At the MACE-MPA-0 (machine-learned potential) level, trigonal magnesium zinc oxide (MgZnO2) (No. 156) (at 5 GPa) shows an average volume per atom of 12 Å³ per atom. At the PBEsol level, TaNb4N5 (P-6m2) (+1% biaxial strain in the (0001) plane) shows an average volume per atom of 11 Å³ per atom. At the PBE level, Nb2CN (Imm2) shows an average volume per atom of 11 Å³ per atom. At the Tersoff (force field) level, orthorhombic SiGe (No. 45) (+2.4% biaxial strain in the (001) plane) shows an average volume per atom of 20 Å³ per atom. According to PET-OMat-S+D3(BJ) (machine-learned potential), monoclinic Ga2In6Se5S3 (No. 6) (-0.8% biaxial strain in the (001) plane) has an average volume per atom of 27 Å³ per atom. According to PBE, tetragonal intermetallic Co2Cu (No. 140) has an average volume per atom of 12 Å³ per atom. In the lab, PbZrO3 (Pbam) shows a volume of 14.27 Å³/atom (100 K, diffraction). At the PBE level, PbZrO3 (P4mm) shows an average volume per atom of 15 Å³ per atom. In experiments on NbN (Fm-3m), the volume is 10.52 Å³/atom (diffraction). According to MACE-MPA-0 (machine-learned potential), tetragonal niobium nitride (NbN) (No. 109) has an average volume per atom of 11 Å³ per atom. At the EAM (force field) level, Fe2CoNi (Pmmm) (+2% biaxial strain in the (100) plane) shows an average volume per atom of 12 Å³ per atom. According to PET-OMat-S (machine-learned potential), CsCl-type PdCa has an average volume per atom of 22 Å³ per atom. According to Stillinger-Weber (force field), trigonal HgCdSeTe (No. 156) (-2% biaxial strain in the (0001) plane) has an average volume per atom of 30 Å³ per atom. According to rev-vdW-DF2, SbBN2 (P-3m1) has an average volume per atom of 14 Å³ per atom. At the PBE+D3(BJ) level, rhombohedral GaInSe2Te (No. 160) shows an average volume per atom of 25 Å³ per atom. At the PBEsol level, hexagonal tantalum niobium carbide (TaNb2C3) (No. 187) shows an average volume per atom of 13 Å³ per atom. According to PBE, tetragonal intermetallic RuCu2Al (No. 123) has an average volume per atom of 13 Å³ per atom. According to PBE, tetragonal LuOCl (No. 129) (remark: doubtful) has an average volume per atom of 19 Å³ per atom.